Calculated properties

GGA-PBE run on cubic perovskite CsCdF3 in Pm-3m finished: cell parameter a = 4.547 Å, D_calc = 5.338 g/cm3, ⟨d_NN⟩ = 2.462 Å, mean bond length at the Cd site for 6-fold coordination = 2.274 Å; vs experimental value: a = 4.465 Å (295 K, X-ray diffraction), density 5.639 g/cm³ (perovskite (cubic), 298 K, X-ray)
GLLB-SC run on spinel ZnGa2O4 in Fd-3m, In-for-Ga substitution (InGa), substituted fraction x = 1/8 finished: computed largest gap near E_F = 3.925 eV, computed HOMO-LUMO gap = 3.925 eV
r²SCAN run on HfZr4N5 in I4/m, neutral N interstitial, 30-atom cell, from the pure elements finished: formation energy E_f = 2.33 eV
r²SCAN run on CsCl-type GdCd in Pm-3m, (110) surface plane, slab thickness = 21.0 Å (remark: doubtful: it includes the strain energy of another functional's geometry) finished: surface energy per unit area = 0.95 J/m^2
non-SCC DFTB (tight binding) run on w-BN in P6_3mc finished: computed largest gap near E_F = 8.846 eV, computed HOMO-LUMO gap = 8.846 eV; vs experimental value: BN (hexagonal, P63/mmc): band gap 5.9 eV (direct)
LAK run on ordered AlP0.5Sb0.5 in R3m, (11-20) surface plane, slab thickness = 4.1 Å (remark: doubtful: it includes the strain energy of another functional's geometry) finished: surface energy per unit area = 0.54 J/m^2
PET-MAD-S 1.6 (machine-learned potential) run on LiB2C4 in Amm2, neutral B antisite on the Li site (BLi), 28-atom supercell, elemental reference states finished: formation energy E_f = 2.00 eV
GGA-PBEsol run on MgZn3Ge2Si2N8 in P1 finished: volume per atom = 10.9 Å³ per atom
GGA-PBEsol run on TiCoCuAl in Pmm2, (110) surface plane, slab thickness = 6.5 Å finished: density of electronic states g(E) within roughly 0.2 eV on either side of the Fermi level = 0.957 states/eV per atom
DFT-LDA run on BiSbSe2Te in R3m finished: K_0 = 47 GPa; vs experimental value: BiSbSe2Te (alloy, R-3m): bulk modulus 46.5 GPa (high-pressure X-ray diffraction)
PW91 run on Mg2Sn, (111) film, about 12 Å thick, with Hg for the outermost Mg finished: density of electronic states g(E) within roughly 0.2 eV on either side of the Fermi level = 0.155 states/eV per atom
PET-OMat-S (machine-learned potential) run on RuPt4 in Immm finished: lowest ω_opt(Γ) (< 0 if imaginary) = 74.21 cm-1
GGA-PBE run on MgZn2O3 in Imm2 finished: computed smallest direct gap = 1.494 eV; vs experimental value: MgZn2O3 (alloy, P63mc): band gap 3.99 eV (film, optical transmission)
SevenNet-0+D3(BJ) (machine-learned potential) run on ordered WS1.25Se0.75 in P1, neutral S antisite on the Se site (SSe) (site 3 of 3), 24-atom supercell, elemental reference states finished: formation energy E_f = -0.56 eV
AM05 run on Zr2CN in P4/mmm, (110) surface plane, slab thickness = 7.0 Å (remark: doubtful: it includes the strain energy of another functional's geometry) finished: surface energy per unit area = 1.70 J/m^2
GGA-PBEsol run on BeZrB, film, in (11-20) orientation,, thickness ≈ 8 Å, indices referred to the ordered cell finished: density of electronic states g(E) within roughly 0.2 eV on either side of the Fermi level = 0.489 states/eV per atom
GGA-PBEsol run on LuTlPI in R3m, sheet, 3 layers (remark: doubtful) finished: ionisation energy = 5.31 eV
MACE-MPA-0 (machine-learned potential) run on In2CO in R3m, neutral O self-interstitial (O_i), 28-atom supercell, elemental reference states finished: formation energy E_f = -2.35 eV
GGA-PBEsol run on ordered MgSe0.75Te0.25 in Cm, (010) surface plane, slab thickness = 10.8 Å finished: ⟨d_NN⟩ = 2.558 Å, separation of the film's two opposite outermost atomic planes = 9.456 Å, smallest interatomic separation = 2.484 Å
GGA-PBE run on CsCl-type RbI in Pm-3m, Te-for-I substitution (TeI), substituted fraction x = 1/16 finished: net magnetic moment of the simulation cell (spin only) = 1 μB, maximum local spin moment = 0.305 μB
HSE run on Hf2TiS6 in C2/m, sheet, 1 layer finished: electron affinity χ = 5.25 eV
DFT-LDA run on VSSe in P63mc, sheet, 3 layers (remark: doubtful) finished: vacuum work function = 5.58 eV
PBE+D3(BJ) run on AuAlSe2 in Pmn2_1, 2D sheet, thickness of 2 layers finished: ⟨d_NN⟩ = 2.447 Å, separation of the outermost nuclei along the surface normal = 8.896 Å, average interlayer spacing = 5.507 Å
r²SCAN run on ordered Hf0.8Zr0.2N in Immm, (010) surface plane, slab thickness = 9.1 Å (remark: doubtful: it includes the strain energy of another functional's geometry) finished: surface energy per unit area = 1.74 J/m^2
r²SCAN run on HgZnSeTe in P3m1, (11-20) surface, 12.9 Å film finished: electron affinity χ = 4.55 eV
GGA-PBEsol run on ordered Ta0.5Nb0.5Co3 in P-6m2 finished: cell parameter a = 5.098 Å, lattice parameter c = 4.093 Å
GGA-PBE run on Al2Ni in P-3m1 finished: density of electronic states g(E) within roughly 0.2 eV on either side of the Fermi level = 0.397 states/eV per atom, mean Fermi velocity ⟨v_F⟩ = 6.143 10⁵ m/s
PBE+D3 run on pyrite-type SnO2 in Pa-3 finished: computed bandgap energy = 0.32 eV; vs experimental value: SnO2 (tetragonal): band gap 3.6 eV (bulk value)
DFT-LDA run on Janus PtSSe in P3m1, sheet, 2 layers (remark: doubtful) finished: electron affinity χ = 5.43 eV
r²SCAN run on HfTe2 in P-3m1, 2D sheet, thickness of 3 layers finished: vacuum work function = 4.84 eV
GGA-PBEsol run on face-centered cubic Ag, substitutional Au dopant (AuAg), substituted fraction x = 1/27 (remark: doubtful) finished: density of electronic states g(E) within roughly 0.4 eV on either side of the Fermi level = 0.319 states/eV per atom
DFT-LDA run on ordered Ga0.5Al0.5N in P3m1, (11-20) surface plane, slab thickness = 7.9 Å finished: electron affinity χ = 3.97 eV